Computed values

At the DFT (PBEsol) level, Au2 Cl3 Na1 [I4/mmm, #139] (remark: without LO-TO splitting) shows a top zone-centre optical mode of 294 1/cm. According to MS0, Bi1 Cl1 Se1 [P3m1, #156] (remark: doubtful: it includes the strain energy of another functional's geometry) has an E$_{form}$ of -0.62 eV per atom. According to BEEF-vdW, In1 S3 Sn1 [P$\bar{3}$1m, #162] has a V/N of 27.2 A^3/atom. At the r2SCAN meta-GGA level, N3 Sc2 Zr1 [Immm, #71] (uniaxially strained by -0.5% along [010]) shows a d$_{max}$ from N to its first coordination shell of 2.276 Å and an average lateral strain of 0.098 %. At the MS-PBEl level, Cr4 Ta1 Ti1 [F$\bar{4}$3m, #216] shows an E$_{form}$ of 0.00 eV per atom. According to DFT (PBEsol), Nb2MoO8 [Cmm2] has a wavenumber of the lowest-lying optical phonon at the Brillouin zone centre (negative if imaginary) of -280.8 1/cm, a direction-averaged optical dielectric constant of 6.125 and an orientationally averaged refractive index in the long-wavelength limit of 2.475. According to MACE-MPA-0 (machine-learned potential), ordered Si$_{0.5}$Ge$_{0.125}$Sn$_{0.375}$ [Amm2, #38] has a G$_{VRH}$ of 22.36 GPa, a VRH Young's modulus of 59.80 GPa, a Hill-averaged Poisson ratio of 0.337, an empirically estimated Vickers hardness of 3.377 GPa, a polycrystalline longitudinal sound velocity of 4.585 km/s and a transverse acoustic velocity v$_{T}$ in polycrystalline form of 2.272 km/s. At the DFT-LDA level, Ga3 S3 Se1 Te2 Tl3 [P31m, #157] shows an elastic modulus C$_{44}$ of 12.44 GPa and a Hill-averaged Poisson ratio of 0.297. At the DFT-LDA level, bct Si [I4/mmm, #139] (+1.5% strain along [001], no Poisson relaxation) shows an E$_{strain}$ of 2.731 meV per atom and an axial stress under uniaxial loading (tensile positive) of 2.768 GPa. At the r2SCAN meta-GGA level, wurtzite GaN [P63mc] (+3% biaxial strain in the (10-10) plane, other dimensions held) (remark: without LO-TO splitting) shows a top zone-centre optical mode of 639 1/cm. As measured, unstrained GaN (P63mc) has a highest zone-centre phonon of 692 cm⁻¹ (300 K, inelastic x-ray scattering). According to HSE06 hybrid DFT, La1 O1 Se1 [I4/mmm, #139] (with the lattice vectors of LaSO) has a theoretical bandgap of 2.39 eV. At the r2SCAN meta-GGA level, ordered Sn$_{0.2}$Ge$_{0.4}$Si$_{0.4}$ [Imm2, #44] shows a wavenumber of the lowest-lying optical phonon at the Brillouin zone centre (negative if imaginary) of 56.27 1/cm. According to PET-OMAD-S (machine-learned potential), Cs1 H2 K1 Pd1 [I4mm, #107] has a G$_{VRH}$ of 3.92 GPa, a VRH Young's modulus of 10.38 GPa, an elastic modulus C$_{11}$ of 22.33 GPa, an elastic modulus C$_{12}$ of 13.96 GPa, an elastic modulus C$_{13}$ of 8.26 GPa and an elastic modulus C$_{33}$ of 7.25 GPa. According to r²SCAN+rVV10+SOC, CaZnBr2 [R-3m] (on the lattice of CaHgBr2) has a theoretical smallest valence-to-conduction band gap at the same k-point of 2.865 eV. At the r2SCAN meta-GGA level, C1 Ge13 [I$\bar{4}$m2, #119] (ε$_{biax}$ = -1% in the (001) plane) shows a V/N of 20.8 A^3/atom. At the BEEF-vdW level, Ag1 Pd3 [Cmmm, #65] shows a density of states N(E) averaged over approximately E$_{F}$ ± 0.4 eV of 1.178 states/eV per atom.